DFT (PBEsol) predicts that a trigonal MoSiC2(11-20) slab (P3m1) (film thickness 9.3 Å) has a computed VBM–CBM gap of 0.00 eV.
LDA (VWN) gives trigonal indium aluminum phosphide (InAlP2) (P3m1) a computed VBM–CBM gap of 1.33 eV. As measured, Al0.5In0.5P (alloy, F-43m) has a smallest direct gap of 2.61 eV (film, 6e+17 carriers per cm³, p-type cladding layer in laser structure, photoreflectance).
r²SCAN0 predicts that chalcopyrite CuAlSe2 has a computed VBM–CBM gap of 3.09 eV. Experimentally, it has a band gap of 2.67 eV (295 K).
HSE06@PBE predicts that a sheet of H4MgCdO4 (C2/m) (1 layer) has a computed VBM–CBM gap of 4.17 eV.
DFT (PBE) gives the (010) face of orthorhombic hafnium cobalt palladium germanide (Hf3CoPd2Ge3) (Amm2) (film thickness 17.7 Å) a computed VBM–CBM gap of 0.00 eV.
HSE06+D3(BJ) predicts that orthorhombic La2TeSO2 (Aem2) has a computed VBM–CBM gap of 0.63 eV.
HSE06@PBE predicts that a CuPt-ordered InGaP2(11-20) slab (R3m) (film thickness 4.0 Å) has a computed VBM–CBM gap of 2.53 eV. Experimentally, bulk InGaP2 (CuPt-ordered, R3m) has a band gap of 1.8 eV (298 K, approximate, spontaneously ordered sample).
PBE0@PBE gives luzonite-type InGa3P4 a computed VBM–CBM gap of 2.45 eV.